First-principles data

| crystal | space group | method | remark | highest optical phonon frequency at Γ [cm-1] | experiment |
|---|---|---|---|---|---|
| cubic potassium cadmium zinc fluoride (K<sub>2</sub>CdZnF<sub>6</sub>) | Fm-3m | DFT-r2SCAN | without LO-TO splitting | 534 | - |
| Ti4Cd3 | P6/mmm | DFT-PBEsol | without LO-TO splitting | 270 | - |
| trigonal CsGaPH | P3m1 | DFT-r2SCAN | without LO-TO splitting | 1675 | - |
| rhombohedral AsAt<sub>3</sub> | R-3 | rVV10 | without LO-TO splitting | 162 | - |
| tetragonal Ir<sub>3</sub>Pb<sub>2</sub>Al intermetallic | P4/mmm | DFT-r2SCAN | without LO-TO splitting | 328 | - |
| AgIn2SbTe2 | I-4m2 | rev-vdW-DF2 | without LO-TO splitting | 170 | - |
| tetragonal magnesium molybdate | I4<sub>1</sub>/amd | DFT-PBEsol | without LO-TO splitting | 948 | - |
| tetragonal SrIn<sub>4</sub> intermetallic | I4/mmm | DFT-r2SCAN | without LO-TO splitting | 177 | - |
| BaNi2As2 | P-3m1 | DFT-PBEsol | without LO-TO splitting | 287 | BaNi2As2 (tetragonal ThCr2Si2-type, I4/mmm): highest zone-centre phonon 235.2 cm⁻¹ (single crystal, 300 K, polarised Raman scattering) |
| triclinic calcium gold fluoride (CaAuF<sub>5</sub>) | P-1 | DFT-r2SCAN | without LO-TO splitting | 604 | - |
| orthorhombic MoAu<sub>5</sub> intermetallic | Cmmm | SevenNet-0 (machine-learned potential) | not the ground state; without LO-TO splitting | 126 | - |
| monoclinic Ti<sub>2</sub>HgI<sub>2</sub>Br<sub>2</sub> | C2/m | DFT-r2SCAN | without LO-TO splitting | 295 | - |